Computed values

Within DFT (r2SCAN), CuRh2Pt (space group I4/mmm) (at the lattice parameters of IrRh2Pt) is found to have a ρ0λ within the basal plane of 8.265 10⁻¹⁶ Ω m² and a ρλ along the c-axis of 15.49 10⁻¹⁶ Ω m².
Within PBEsol+D3(BJ), Li2CaCl2Br2 (space group Cmmm) is found to have a lowest ω_opt(Γ) (< 0 if imaginary) of 70.60 cm^-1.
Within r2SCAN+SOC, YSc2In3Te4S2 (space group C2) is found to have an electron effective mass m* of 1.08 mₑ.
Within DFT (r2SCAN), CaCdGe (space group P4/nmm) is found to have a unit cell dimension a of 4.401 Å, a lattice constant c of 7.346 Å, a calculated density of 5.254 g/cm³, a mean nearest-neighbour distance of 2.925 Å and an average nearest-neighbor distance around Ge (CN = 9) of 3.022 Å.
Ca8SnGeP2 (space group I4/mmm) was studied in DFT (r2SCAN), where its average volume per atom equals 29.6 A^3/atom.
Mg2Cd3Te5 (space group I-4m2) (under uniaxial strain of +2.4% in the [100] direction) was studied in PET-OMat-S (machine-learned potential), where its average volume per atom equals 35.9 A^3/atom.
Within DFT (r2SCAN), MgGa4P4S (space group R3m) is found to have a calculated Eg (direct) of 1.642 eV.
Within DFT-PBEsol, HfZrTi2Ge2Si6 (space group C2) is found to have a speed of sound (longitudinal, polycrystalline) of 6.784 km/s, a polycrystalline shear wave velocity of 4.158 km/s and a Debye temperature derived from elastic moduli of 550.1 K.
Sn2GeSi5 (space group P3m1) was studied in DFT (r2SCAN), where its calculated bandgap energy equals 0.00 eV.
Within TM, Ga4Al3As7 (space group R3m) (remark: doubtful: it includes the strain energy of another functional's geometry) is found to have a ΔEf of -0.34 eV per atom.
Within DFT-PBEsol, CuSiP2 (space group P-4m2) is found to have a resistivity ρ at 300 K of 28.7 μΩ-cm.
Mn2GeSe4 (space group I-42m) was studied in DFT (LDA), where its maximum site-projected spin moment equals 4.237 Bohr magnetons.
Within PET-OMat-S (machine-learned potential), Al4SbAs3 (space group Pm-3m) is found to have a Debye temperature derived from elastic moduli of 300.9 K.
Sb4Se4TeS (space group P2/m) (-1% (001) biaxial strain) was studied in MACE-MPA-0+D3(BJ) (machine-learned potential), where its lowest ω_opt(Γ) (< 0 if imaginary) equals 43.44 cm^-1.
BeMgZn2S4 (space group P-42m) was studied in HSE06+BSE, where its 589 nm refractive index with excitonic contributions included equals 2.458.
Within hybrid DFT (HSE06), Cs4K2Rb2SeS3 (space group Fmm2) is found to have a calculated density of 3.109 g/cm³, a mean nearest-neighbour distance of 3.437 Å, a unit cell dimension a of 11.29 Å, a lattice parameter b of 11.32 Å, a lattice constant c of 15.98 Å and an average nearest-neighbor distance around S (CN = 8) of 3.445 Å.
Within optPBE-vdW, Hf2V3Co (space group R-3m) is found to have a lowest ω_opt(Γ) (< 0 if imaginary) of 100.2 cm^-1.
InNbO4 (space group C2/m) was studied in DFT-PBEsol, where its static dielectric constant ε0 equals 12.7.
Within DFT-PBEsol, In4LiI5 (space group R-3m) (on the lattice of Ag4LiI5) (remark: without LO-TO splitting) is found to have a highest optical phonon frequency at Γ of 305 cm^-1.
Ta2Se (space group P4/nmm) was studied in DFT-PBEsol, where its basal-plane resistivity due to electron-phonon scattering at room temperature equals 93.63 μΩ-cm, its ρc (phonon-limited, 300 K) equals 145.2 μΩ-cm, its electron-phonon coupling constant λ equals 0.980 and its electron mean free path (EMFP) at room temperature equals 3.306 nm. As measured, it has an electron–phonon coupling constant of 0.61 (layered tetragonal, tP6, ceramic, by McMillan's formula, heat capacity with McMillan equation).
Within DFT (r2SCAN), LaNbSe4 (space group I41/a) is found to have a lowest ω_opt(Γ) (< 0 if imaginary) of 35.27 cm^-1.
CaPdN (space group P42/mmc) was studied in DFT-PBEsol, where its average volume per atom equals 16.2 A^3/atom.
SiC (space group C2/m) (under uniaxial strain of -2.4% in the [100] direction) was studied in hybrid DFT (HSE06), where its calculated Eg (direct) equals 1.528 eV, its E_strain equals 8.710 meV atom⁻¹ and its uniaxial stress σ (positive in tension) equals -10.90 GPa. Measurements on unstrained SiC (cubic, F-43m) find a smallest direct gap of 6.0 eV (300 K).
Within r2SCAN0, LuInTe2 (space group R3m) is found to have a calculated Eg (direct) of 2.759 eV.